Simulation summary

* BaV2O5(OH) (space group Pm): r²SCAN+U largest local moment 0.73 Bohr magnetons, magnetization 0.09 T
* FeB3O6 (space group P63/mmc): r²SCAN+U largest local moment 4.07 Bohr magnetons, magnetization 0.00 T, min(E_non-FM) − EFM -9 meV per magnetic atom
* yttrium tin vanadium sulfide (YSnVS₅) (space group P2₁/m): r²SCAN+rVV10 largest local moment 1.66 Bohr magnetons, min(E_non-FM) − EFM -37.7 meV per magnetic atom
* Mn2Rh2S5 (space group Pca21): r²SCAN+U largest local moment 4.26 Bohr magnetons, magnetization 0.00 T, min(E_non-FM) − EFM -92 meV per magnetic atom
* barium manganese tantalum oxide (Ba₂MnTaO₆) (space group I4/mmm): hybrid DFT (HSE06) largest local moment 3.31 Bohr magnetons, magnetization 0.00 T, min(E_non-FM) − EFM -8 meV per magnetic atom
* iron cobalt arsenide (FeCoAs₂) (space group P2₁/m): DFT (r2SCAN) largest local moment 1.79 Bohr magnetons, magnetization 0.00 T, absolute spin polarisation at the Fermi level 0.00 %, min(E_non-FM) − EFM -68 meV per magnetic atom
* vanadium telluride (V₅Te₄) (space group C2/m): r²SCAN+rVV10 (remark: the magnetic order is undecided) largest local moment 2.21 Bohr magnetons, magnetization 0.00 T, absolute spin polarisation at the Fermi level 0.00 %
* SrZnNiO3 (space group Pmmn): r²SCAN+U largest local moment 1.67 Bohr magnetons, magnetization 0.00 T, min(E_non-FM) − EFM -38 meV per magnetic atom
* copper iron chromium sulfide (CuFeCr₄S₈) (space group F4̄3m): DFT (r2SCAN) largest local moment 3.47 Bohr magnetons, magnetization 0.34 T, min(E_non-FM) − EFM -122 meV per magnetic atom [experiment: ordered moment 3.06 μB (powder, for Fe, neutron diffraction); Fe0.5Cu0.5Cr2S4 (alloy, cation-ordered spinel, F-43m): saturation moment per atom 0.247 μB (298 K, room temperature, not low-temperature saturation, vibrating sample magnetometer)]
* niobium vanadium oxide (NbV₂O₃) (space group P4/mmm): DFT (r2SCAN) largest local moment 1.11 Bohr magnetons, magnetization 0.00 T, absolute spin polarisation at the Fermi level 0.00 %, min(E_non-FM) − EFM -44 meV per magnetic atom
* La2SiO4 (space group P-1): DFT (r2SCAN) largest local moment 0.17 Bohr magnetons, magnetization 0.00 T, min(E_non-FM) − EFM -10 meV per magnetic atom
* NaLi₄Sc₆Cr₃O₃₆C₁₀ (space group P1̄): DFT (r2SCAN) largest local moment 2.31 Bohr magnetons, magnetization 0.00 T, min(E_non-FM) − EFM -168 meV per magnetic atom
* erbium iron nickel carbide (Er₂FeNiC₂) (space group P4₂/mmc): DFT (r2SCAN) (remark: 4f moments left out) largest local moment 1.80 Bohr magnetons, magnetization 0.00 T, absolute spin polarisation at the Fermi level 0.00 %, min(E_non-FM) − EFM -40 meV per magnetic atom
* Co₁₁Li₂₂O₂₀F₄ (space group C2): r²SCAN+U (remark: the magnetic order is undecided) largest local moment 2.63 Bohr magnetons, magnetization 0.75 T, min(E_non-FM) − EFM -1 meV per magnetic atom
* yttrium ruthenium oxide (Y₂RuO₆) (space group Pbca): DFT (r2SCAN) largest local moment 0.90 Bohr magnetons, magnetization 0.00 T, min(E_non-FM) − EFM -12 meV per magnetic atom
* NaTcO₅As (space group Pnma): DFT (r2SCAN) largest local moment 1.48 Bohr magnetons, magnetization 0.00 T, min(E_non-FM) − EFM -166 meV per magnetic atom